Q: What does HSE06 give for Cs2TlMoBr6 in Fm-3m, No. 225?
A: The calculated band gap is 3.36 eV.

Q: What does HSE06 give for ZrFeIrIn in F-43m, No. 216?
A: The calculated band gap is 0.00 eV.

Q: What does r²SCAN give for Ba2Pt3Sn5 in Ibam, No. 72?
A: The calculated band gap is 0.00 eV.

Q: What does HSE06 give for Na2Ni2RuO6 in C2/m, No. 12?
A: The calculated band gap is 1.68 eV.

Q: What does HSE06 give for CsTlRuBr6 in P312, No. 149?
A: The calculated band gap is 1.30 eV.

Q: What does HSE06 give for Ca2Pd3Si in R-3m, No. 166?
A: The calculated band gap is 0.00 eV.

Task: estimate the HSE06 result for InSb2S4Cl in C2/m, No. 12.
Answer: calculated band gap 2.20 eV
Measurements on InSb2S4Cl (C2/m) find a band gap of 1.8 eV (UV-vis diffuse reflectance).

Q: What does HSE06 give for Li2ScNpF8 in C2, No. 5?
A: The calculated band gap is 3.53 eV.

Task: estimate the HSE06 result for Y2TiVO6 in P21/c, No. 14.
Answer: calculated band gap 1.72 eV

Task: estimate the r2SCAN+rVV10 result for PbSnSe2 in P4/mmm, No. 123.
Answer: calculated band gap 0.00 eV

Task: estimate the HSE06 result for CeY2S5 in Cmcm.
Answer: calculated band gap 1.90 eV

Task: estimate the r²SCAN result for Rb4AgCu3F12 in I4/mmm.
Answer: calculated band gap 0.46 eV